Calculated properties

compound & symmetry & case & measured & method & result \\
\hline
ZrSSe & - & 2D sheet, two layers, turned 180°, S over Zr & - & PBE+D3(BJ) & lattice constant a 3.689 Å; mean distance to the nearest neighbour 2.598 Å; height between the outermost atoms 9.042 Å; spacing of the two layers' centres 5.990 Å \\
Sb₂SeTe₂ & - & 2D sheet, two layers, turned 180°, Te over Sb & - & PBE+D3(BJ) & lattice constant a 4.164 Å; mean distance to the nearest neighbour 2.949 Å; height between the outermost atoms 17.28 Å; spacing of the two layers' centres 9.997 Å \\
InSe & - & sheet, two layers, turned 180°, Se over a hollow & - & PBE+D3(BJ) & lattice constant a 4.034 Å; mean distance to the nearest neighbour 2.663 Å; height between the outermost atoms 13.63 Å; spacing of the two layers' centres 8.258 Å \\
HfSTe & - & 2D sheet, two layers, parallel, Te over S & - & PBE+D3(BJ) & lattice constant a 3.747 Å; mean distance to the nearest neighbour 2.649 Å; height between the outermost atoms 10.10 Å; spacing of the two layers' centres 6.875 Å \\
SnSSe & - & 2D sheet, two layers, turned 180°, Se over S & - & r²SCAN+D3(BJ) & lattice constant a 3.736 Å; mean distance to the nearest neighbour 2.626 Å; height between the outermost atoms 9.903 Å; spacing of the two layers' centres 6.859 Å \\
Zn2SSe & P-4m2 & - & - & PBEsol & lattice constant a 3.884 Å; lattice constant c 5.490 Å; density 4.847 g/cm³; mean distance to the nearest neighbour 2.358 Å; mean distance from Se to its 4 nearest neighbours 2.421 Å \\
CdCl2 & - & sheet, two layers, turned 180°, Cl over Cl & - & PBE+D3(BJ) & lattice constant a 3.831 Å; mean distance to the nearest neighbour 2.650 Å; height between the outermost atoms 9.459 Å; spacing of the two layers' centres 6.539 Å \\
niobium(IV) selenide & - & 2D sheet, two layers, turned 180°, Se over a hollow & - & PBE+D3(BJ) & lattice constant a 3.421 Å; mean distance to the nearest neighbour 2.592 Å; height between the outermost atoms 9.501 Å; spacing of the two layers' centres 6.125 Å \\
PtNiSe2 & - & sheet, two layers, parallel, Se over Ni & - & PBE+D3(BJ) & lattice constant a 3.640 Å; mean distance to the nearest neighbour 2.372 Å; height between the outermost atoms 10.17 Å; spacing of the two layers' centres 6.493 Å \\
InGaSeTe & - & sheet, two layers, parallel, Se over a hollow & - & PBE+D3(BJ) & lattice constant a 4.041 Å; mean distance to the nearest neighbour 2.639 Å; height between the outermost atoms 13.62 Å; spacing of the two layers' centres 8.382 Å \\
Sn2CSi & P-4m2 & - & - & r²SCAN & lattice constant a 3.904 Å; lattice constant c 5.598 Å; density 5.400 g/cm³; mean distance to the nearest neighbour 2.348 Å; mean distance from Sn to its 4 nearest neighbours 2.408 Å \\
TaW3 & R-3m & - & - & r²SCAN & lattice constant a 9.028 Å; lattice constant c 2.772 Å; density 18.65 g/cm³; mean distance to the nearest neighbour 2.765 Å; mean distance from Ta to its 8 nearest neighbours 2.767 Å \\
BiSbSeTe2 & - & sheet, two layers, parallel, Te over Se & - & PBE+D3(BJ) & lattice constant a 4.220 Å; mean distance to the nearest neighbour 3.008 Å; height between the outermost atoms 17.05 Å; spacing of the two layers' centres 9.895 Å \\
Zr₂CN & P6̄m2 & - & - & PBEsol & lattice constant a 3.214 Å; lattice constant c 10.98 Å; density 7.051 g/cm³; mean distance to the nearest neighbour 2.283 Å; mean distance from Zr to its 6 nearest neighbours 2.308 Å \\
TiCoPtAl & Pmmm & - & - & r²SCAN & lattice constant a 3.516 Å; lattice constant b 3.863 Å; lattice constant c 4.030 Å; density 9.977 g/cm³; mean distance to the nearest neighbour 2.612 Å; mean distance from Ti to its 12 nearest neighbours 2.692 Å \\
indium(II) telluride & - & 2D sheet, two layers, turned 180°, Te over In & - & PBE+D3(BJ) & lattice constant a 4.296 Å; mean distance to the nearest neighbour 2.816 Å; height between the outermost atoms 14.38 Å; spacing of the two layers' centres 8.783 Å \\
vanadium(IV) sulfide & - & 2D sheet, two layers, parallel, S over V & - & PBE+D3(BJ) & lattice constant a 3.137 Å; mean distance to the nearest neighbour 2.343 Å; height between the outermost atoms 8.775 Å; spacing of the two layers' centres 5.789 Å \\
PbI2 & - & sheet, two layers, parallel, I over I & - & PBE+D3(BJ) & lattice constant a 4.535 Å; mean distance to the nearest neighbour 3.241 Å; height between the outermost atoms 11.70 Å; spacing of the two layers' centres 7.881 Å \\
CeCuZnP₂ & P3m1 & - & - & PBE & lattice constant a 4.017 Å; lattice constant c 6.683 Å; density 5.885 g/cm³; mean distance to the nearest neighbour 2.508 Å; mean distance from Ce to its 12 nearest neighbours 3.140 Å \\
ordered PbS₀.₅Se₀.₅ & P3m1 & - & - & PBEsol & lattice constant a 4.140 Å; lattice constant c 7.398 Å; density 7.944 g/cm³; mean distance to the nearest neighbour 2.970 Å; mean distance from Pb to its 6 nearest neighbours 3.024 Å \\
BiSbSe₃ & - & 2D sheet, two layers, parallel, Se over Sb & - & PBE+D3(BJ) & lattice constant a 4.061 Å; mean distance to the nearest neighbour 2.857 Å; height between the outermost atoms 16.75 Å; spacing of the two layers' centres 9.786 Å \\
ordered CdSe₀.₅Te₀.₅ & P4̄m2 & - & - & PBEsol & lattice constant a 4.444 Å; lattice constant c 6.249 Å; density 5.805 g/cm³; mean distance to the nearest neighbour 2.687 Å; mean distance from Cd to its 4 nearest neighbours 2.717 Å \\
Sb₂Se₂Te & - & 2D sheet, two layers, parallel, Se over Se & - & PBE+D3(BJ) & lattice constant a 4.094 Å; mean distance to the nearest neighbour 2.908 Å; height between the outermost atoms 16.57 Å; spacing of the two layers' centres 9.611 Å \\
Si₂CGe & Pmn2₁ & - & - & PBE & lattice constant a 3.541 Å; lattice constant b 7.170 Å; lattice constant c 4.993 Å; density 3.688 g/cm³; mean distance to the nearest neighbour 2.032 Å; mean distance from Ge to its 3 nearest neighbours 2.080 Å \\
CdSiSeTe₂ & - & 2D sheet, two layers, turned 180°, Te over Si & - & rev-vdW-DF2 & lattice constant a 3.820 Å; mean distance to the nearest neighbour 2.780 Å; height between the outermost atoms 17.22 Å; spacing of the two layers' centres 10.33 Å \\
boron nitride & - & 2D sheet & - & rev-vdW-DF2 & lattice constant a 2.509 Å; mean distance to the nearest neighbour 1.449 Å; height between the outermost atoms 0.000 Å \\
wurtzite zinc monoxide & P6₃mc & - & a = 3.249, c = 5.207 Å (wurtzite, 298 K, natural zincite), density 5.67 g/cm³ (298 K) & PBE & lattice constant a 3.287 Å; lattice constant c 5.306 Å; density 5.445 g/cm³; mean distance to the nearest neighbour 2.003 Å; mean distance from Zn to its 4 nearest neighbours 2.005 Å \\
ordered In₀.₇₅Ga₀.₂₅Te₀.₅Se₀.₅ & P3m1 & - & - & r²SCAN+D3(BJ) & lattice constant a 4.104 Å; lattice constant c 17.23 Å; density 5.466 g/cm³; mean distance to the nearest neighbour 2.684 Å; mean distance from Se to its 3 nearest neighbours 2.622 Å \\
cubic perovskite MgAgF3 & Pm-3m & - & a = 3.918 Å (cubic perovskite) & PBE & lattice constant a 3.978 Å; density 4.991 g/cm³; mean distance to the nearest neighbour 2.154 Å; mean distance from Ag to its 12 nearest neighbours 2.813 Å \\
gallium monoselenide & - & 2D sheet, two layers, turned 180°, Se over a hollow & - & PBE+D3(BJ) & lattice constant a 3.779 Å; mean distance to the nearest neighbour 2.469 Å; height between the outermost atoms 12.75 Å; spacing of the two layers' centres 7.920 Å \\
titanium(II) selenide & Pnma & - & a = 6.462, b = 3.494, c = 6.222 Å (diffraction, on the paper's own axes) & PBEsol & lattice constant a 6.395 Å; lattice constant b 3.407 Å; lattice constant c 6.169 Å; density 6.269 g/cm³; mean distance to the nearest neighbour 2.511 Å; mean distance from Se to its 6 nearest neighbours 2.600 Å \\
InGaS2 & - & sheet, two layers, turned 180°, S over In & - & PBE+D3(BJ) & lattice constant a 3.726 Å; mean distance to the nearest neighbour 2.446 Å; height between the outermost atoms 12.90 Å; spacing of the two layers' centres 7.953 Å \\